DFT results

We ran MACE-MPA-0 (machine-learned potential) on Ir2Pd2GeSi in P3m1, no. 156 ((10-10) in-plane biaxial strain of +1%) and found that its average volume per atom is 15.3 Å³/atom.

When Li4Br3Cl in Pm-3m is calculated with PBE, the average volume per atom is 20.0 Å³/atom.

When wurtzite AlAs in P63mc (-3% biaxial strain in the (0001) plane) is calculated with GFN1-xTB (tight binding), the average volume per atom is 20.8 Å³/atom. In the lab, unstrained AlAs (F-43m) shows a volume of 22.67 Å³/atom (diffraction).

When ZrCuAl2 in P4/nmm is calculated with PET-OMat-S (machine-learned potential), the average volume per atom is 16.7 Å³/atom.

We ran PBE+D3 on MgZnF4 in I41/amd (at 2.5 GPa) and found that its average volume per atom is 10.3 Å³/atom.

When CdZnSe2 in P-4m2 (+2% biaxial strain in the (001) plane) is calculated with MACE-MPA-0 (machine-learned potential), the average volume per atom is 27.2 Å³/atom.

When Ga5As2Sb3 in R3m is calculated with PBE, the average volume per atom is 27.5 Å³/atom.

When Pb2HfTiO6 in Pmm2 (-0.75% uniaxial strain along [010]) is calculated with MACE-MPA-0 (machine-learned potential), the average volume per atom is 14.0 Å³/atom.

We ran PBEsol on Mg2Cd2HgS5 in R3m, no. 160 and found that its average volume per atom is 24.0 Å³/atom.

When Nb2S5 in I4/mmm, no. 139 (at a pressure of 6 GPa) is calculated with PET-OMAD-S (machine-learned potential), the average volume per atom is 25.1 Å³/atom.

We ran SevenNet-0 (machine-learned potential) on zincblende CdTe ((001) in-plane biaxial strain of -3%) and found that its average volume per atom is 35.7 Å³/atom. As measured, unstrained CdTe (F-43m) has a volume of 34.01 Å³/atom (diffraction).

We ran PBE on HfSiC2 in R3m, no. 160 ((0001) in-plane biaxial strain of +0.75%) and found that its average volume per atom is 13.4 Å³/atom.